CaMnB2O5 (P21/c): calculated and measured properties

Volume. Experiment gives 10.90 Å³/atom (diffraction). Calculations give 10.87 Å³/atom with r2SCAN+U.